Computed values

Crystal  Symmetry  Case  lab value  Theory  Remark  Result
CO2  P2_13  -  CO2 (Pa-3): volume 14.82 Å³/atom (150 K, diffraction)  PBEsol  -  average volume per atom 11.4 Å^3/atom
PbAl2ZrO6  R32  -  -  PBE  -  theoretical minimum vertical band gap 2.870 eV
Ta2NbSi6  C222  -  -  LDA  -  DOS near E_F (about ±0.2 eV) 0.363 states/eV per atom
SnSiGe2  R3m  -  -  PBE  doubtful  DOS near E_F (about ±0.2 eV) 0.053 states/eV per atom
Zr5CuPb3  P6_3/mcm  -  -  PBE  -  DOS near E_F (about ±0.4 eV) 0.787 states/eV per atom
TlBiI4  Cmmm  -  -  PET-OMAD-S (machine-learned potential)  -  average volume per atom 46.2 Å^3/atom
MgGeNP  P3m1  uniaxial [11-20] strain of +1%  -  PBEsol  -  frequency of the lowest Γ-point optical mode (negative values denote imaginary frequencies) 135.6 cm-1; relative permittivity ε_r (electronic contribution, averaged over directions) 8.065; long-wavelength index of refraction (isotropic average) 2.840
Hf4S5Se3  Cm  -  -  PBEsol  -  average volume per atom 23.0 Å^3/atom